Simulation summary

## AsBiS2Te in No. 160
r2SCAN+rVV10 results
static relative permittivity: 105.5

## NaAu(SO4)2 in P21/c
r2SCAN results
static relative permittivity: 7.8

## gamma-copper(I) iodide in No. 216
r2SCAN+rVV10 results
static relative permittivity: 6.9
expt.: static permittivity = 6.5 (experimental value quoted from Hanson et al.)

## B2F2O3Sn in No. 143
r2SCAN+rVV10 results
static relative permittivity: 14.1

## CdF3Na in No. 161
r2SCAN results
static relative permittivity: 5.6

## Na2LiAlF6 in P21/c
r2SCAN results
static relative permittivity: 6.9

## TiRuTe in F-43m
r2SCAN results
static relative permittivity: 29.3

## Be2K2O3 in No. 2
r2SCAN results
static relative permittivity: 7.8